TiCo5 [No. 189]
functional: r2SCAN
remark: doubtful
lowest optical phonon at the zone centre (negative if imaginary): 116.7 cm⁻¹

SrLi2 [No. 191]
functional: HSE06
lowest optical phonon at the zone centre (negative if imaginary): 121.7 cm⁻¹

Y2CuZnAs2O2 [No. 115], ε_biax = +2.4% in the (110) plane, all other strains zero
functional: MACE-MPA-0 (machine-learned potential)
lowest optical phonon at the zone centre (negative if imaginary): 47.87 cm⁻¹

Be3CdS3Se [No. 160]
functional: PBEsol
lowest optical phonon at the zone centre (negative if imaginary): 44.38 cm⁻¹

CuAg2C3N3S3 [No. 8], (001) plane strained biaxially by +1.2%
functional: PBEsol
lowest optical phonon at the zone centre (negative if imaginary): 40.18 cm⁻¹
mean electronic relative permittivity: 4.132
long-wavelength refractive index (mean over directions): 2.033

ZrIn3 [No. 139], (001) plane strained biaxially by -1.2%
functional: LDA
lowest optical phonon at the zone centre (negative if imaginary): 77.40 cm⁻¹

4H-SnS2 [P63mc]
functional: rVV10
lowest optical phonon at the zone centre (negative if imaginary): 28.65 cm⁻¹
mean lattice thermal conductivity at 300 K: 7.314 W/(m K)
lattice thermal conductivity across the c axis at 300 K: 9.973 W/(m K)
lattice thermal conductivity along the c axis at 300 K: 1.995 W/(m K)
mean lattice thermal conductivity at 300 K with a single isotope of each element: 7.434 W/(m K)
measured: SnS2 (P-3m1): thermal conductivity 3.45 W/(m K) (nanostructure, 16 nm, in the basal plane, 295 K, microfabricated thermoelectric measurement platform)

Mg2ZnCdTe4 [No. 6], (001) plane strained biaxially by +2.4%
functional: r2SCAN
lowest optical phonon at the zone centre (negative if imaginary): 37.23 cm⁻¹
mean electronic relative permittivity: 6.159
long-wavelength refractive index (mean over directions): 2.482

GaCl [No. 12]
functional: optPBE-vdW
lowest optical phonon at the zone centre (negative if imaginary): 50.70 cm⁻¹

VSi2C3 [No. 156]
functional: PET-OMat-S (machine-learned potential)
lowest optical phonon at the zone centre (negative if imaginary): 134.9 cm⁻¹

Li2Tl2STe3 [C2], +1% biaxial strain in the (001) plane
functional: MACE-MPA-0 (machine-learned potential)
lowest optical phonon at the zone centre (negative if imaginary): 34.34 cm⁻¹

α-Pt2Si, ε_biax = +2.4% in the (100) plane, all other strains zero
functional: HSE06
lowest optical phonon at the zone centre (negative if imaginary): 121.0 cm⁻¹